Calculated properties

Formula, Space group, Method, V/N [Å^3/atom], lab value
Ga2Pd7Sc, "I4/mmm, tetragonal", DFT-r2SCAN, 16, -
O8VW3, "Immm, orthorhombic", DFT-PBEsol, 11, -
AuCsPRb, "Ama2, orthorhombic", DFT-PBEsol, 32, -
O3Sr2Zn, "C2/c, monoclinic", DFT-PBEsol, 15, -
Cu2ZrS3, C2/m, DFT-HSE06, 19, -
MoPtRh, "I4mm, tetragonal", r²SCAN+SOC, 15, -
Ca6Sr, "R-3, rhombohedral", MACE-MPA-0 (machine-learned potential), 43, -
BiGaO3, Cm, DFT-HSE06, 13, -
tin carbide, "R-3m, rhombohedral", PET-MAD-S 1.6 (machine-learned potential), 16, -
CuRh5Al9, R3, DFT-r2SCAN, 15, -
Al2Cu2Hg4Se7Te, "Pm, monoclinic", DFT-r2SCAN, 26, -
AlCu2Ni, "I4/mmm, tetragonal", DFT-r2SCAN, 12, -
CaPt5Y4, "P4/mmm, tetragonal", DFT-r2SCAN, 21, -
Cd5S2Se3, "Cm, monoclinic", PET-MAD-S 1.6 (machine-learned potential), 27, -
Hf2TaIr5, Pbam, DFT-PBEsol, 16, -
IrCo6Ni5, Immm, DFT-PBEsol, 11, -
InLiMn4Rh6, "I4/mmm, tetragonal", DFT-PBEsol, 14, -
B2CoFeLa, "I-4m2, tetragonal", DFT-HSE06, 13, -
Ni4ZnAl, C2/m, PET-OMat-S (machine-learned potential), 12, -
Cd4SSe4Zn, "I-4, tetragonal", DFT-HSE06, 27, -
Np4As3P, Im-3m, DFT-PBEsol, 20, -
Au2CaGa2Sr, "C2/m, monoclinic", SevenNet-0 (machine-learned potential), 24, -
HgMgTe2, "Pmn21, orthorhombic", AM05, 34, -
sphalerite (zinc sulfide), -, DFT-r2SCAN, 19, volume 20.51 Å³/atom (diffraction)
LiNaS4SbSc, "P2/m, monoclinic", DFT (LDA), 19, -
Sb4SeTe5, P2/m, DFT (LDA), 30, -
Ba2MoO4, "I4/mmm, tetragonal", CHGNet 0.3.0 (machine-learned potential), 17, -
BaCa2Mg2Sn2, "R-3m, rhombohedral", MACE-MPA-0 (machine-learned potential), 32, -
Br5Rb2STa, "I4mm, tetragonal", DFT-r2SCAN, 33, -
Al5Co4Ir, "C2/m, monoclinic", DFT-PBEsol, 12, -
ThNCl, P4/nmm, r²SCAN+D3(BJ)-ATM, 19, -
AlMgRh2, "Fm-3m, cubic", DFT-PBEsol, 14, -